- CaMgO2 (P3121, #152): r²SCAN (remark: without LO-TO splitting) highest optical phonon frequency at Γ 644 cm⁻¹
- Cd5STe4 (I-4, #82), +2.25% shear, axes [001] and [110]: HSE (remark: without LO-TO splitting) highest optical phonon frequency at Γ 250 cm⁻¹
- FeRuIr6 (Cmmm): HSE (remark: not the ground state; doubtful) VRH shear modulus G 215.6 GPa, VRH Young's modulus 536.5 GPa, frequency of the highest optical mode at Γ in the computed cell 229.7 cm⁻¹, alloy formation enthalpy from the I4/mmm parent compounds RuIr3 and FeIr3 1.927 meV/atom, ν_VRH 0.244, polycrystalline longitudinal sound velocity 5.686 km s⁻¹
- AgAu (Pmma, #51): PET-OMAD-S (machine-learned potential) (remark: without LO-TO splitting) highest optical phonon frequency at Γ 160 cm⁻¹
- Pb4SnS3Se2 (Imm2, #44), ε_biax = -3% in the (100) plane: rev-vdW-DF2 V/N 27.4 Å³ per atom
- La2Cl3I3 (P-6, #174): GGA-PBEsol θD from the mean sound velocity 190.9 K
- BiSb3SeTe5 (Pm, #6): optB86b-vdW (remark: doubtful: the gap is so narrow that the bands may be crossed or inverted) theoretical direct band gap 0.092 eV
- HfAl2Si (I-4m2, #119): RPA@r2SCAN formation energy per atom -0.33 eV per atom
- NbMo4Pt2Ru (P-4m2, #115): GGA-PBEsol average DOS within approximately ±0.2 eV of the Fermi level 0.893 states/eV per atom, VRH shear modulus G 88.30 GPa, VRH Young's modulus 238.2 GPa, second-order elastic constant C11 469.4 GPa, second-order elastic constant C12 142.7 GPa, second-order elastic constant C13 163.7 GPa
- PtPd2Si2 (P4/mbm, #127): MACE-MPA-0 (machine-learned potential) V/N 14.8 Å³ per atom
- Pd2Tl3 (P-3m1): rVV10 average DOS within approximately ±0.2 eV of the Fermi level 0.338 states/eV per atom
- Tl2HgTe2 (P21/m): GGA-PBEsol Tl-site bond length averaged over the 6 nearest neighbours 3.212 angstrom
- Zr3Ru (Immm): optB88-vdW formation energy per atom -0.33 eV per atom
- Mg2LaNbO6 (I4/m, #87): MN12-SX theoretical bandgap 2.80 eV
- Na3Nb2BiO9 (P-3m1): HSE calculated density 5.329 g/cm3, nearest-neighbor distance averaged over all atoms 2.126 angstrom, cell parameter a 5.625 angstrom, c-axis lattice parameter 6.911 angstrom, Na-site bond length averaged over the 12 nearest neighbours 2.816 angstrom
- Hg3ZnSe2Te2 (Amm2, #38), lattice fixed to that of Cd3ZnSe2Te2: HISS theoretical direct band gap 0.536 eV
- Ta2WZrSe8 (P3m1, #156): r2SCAN+rVV10 V/N 22.7 Å³ per atom
- LaPdHgGa2 (I-4m2): HSE (remark: without LO-TO splitting) highest optical phonon frequency at Γ 215 cm⁻¹
- Ba2SeH2 (I4/mmm): r2SCAN-L formation energy per atom -1.26 eV per atom
- Ta7Mo (Cmmm, #65), ε_biax = -2.4% in the (010) plane: EAM (force field) lowest optical-branch frequency at the BZ center (negative for an imaginary mode) 81.50 cm⁻¹
- SrPb4Se5 (Immm): PET-MAD-S 1.6 (machine-learned potential) formation energy per atom -1.03 eV per atom
- 3R-AgAlO2, P = 6 GPa: HSE theoretical bandgap 2.93 eV; vs observed: AgAlO2 (R-3m) at ambient pressure: optical gap = 3.6 eV (powder, diffuse reflectance)
- Ag3TiF7 (Cm, #8): GGA-PBEsol V/N 13.5 Å³ per atom
- beta-TeO3, +3% [0001] uniaxial strain: r²SCAN lowest optical-branch frequency at the BZ center (negative for an imaginary mode) 218.5 cm⁻¹, mean clamped-ion dielectric constant 4.670, isotropically averaged refractive index n(λ → ∞) 2.161
- Sr3As2P (P-62m, #189): r2SCAN+rVV10 formation energy per atom -1.29 eV per atom
- ZrMo5C6 (P4/mmm, #123): GGA-PBEsol calculated density 8.455 g/cm3, nearest-neighbor distance averaged over all atoms 2.162 angstrom, cell parameter a 3.104 angstrom, c-axis lattice parameter 13.11 angstrom, Mo-site bond length averaged over the 6 nearest neighbours 2.186 angstrom
- Cr7Ge (Pm-3, #200): GAM V/N 11.7 Å³ per atom
- BaSrIn2 (P4/mmm, #123): GGA-PBEsol second-order elastic constant C13 23.45 GPa, second-order elastic constant C33 44.52 GPa, second-order elastic constant C44 26.91 GPa, directionally averaged bare plasma frequency 4.348 eV, bare in-plane plasma frequency ωp,ab 4.741 eV, intraband plasma frequency ωp (E ∥ c) 3.429 eV
- V2MoSi2 (P4/mbm, #127): DFT-LDA (remark: doubtful: the average over energy may be far from the value at the Fermi level itself, and can even change the other way) average DOS within approximately ±0.2 eV of the Fermi level 0.876 states/eV per atom
- ZnCd4S2Se3 (Imm2, #44): r²SCAN (remark: doubtful) mean clamped-ion dielectric constant 6.135, isotropically averaged refractive index n(λ → ∞) 2.477
- CsRbNa2S2 (P4mm, #99): GGA-PBEsol static dielectric constant κ 9.2
- LiNbPtHg (F-43m): PET-OMat-S (machine-learned potential) formation energy per atom -0.24 eV per atom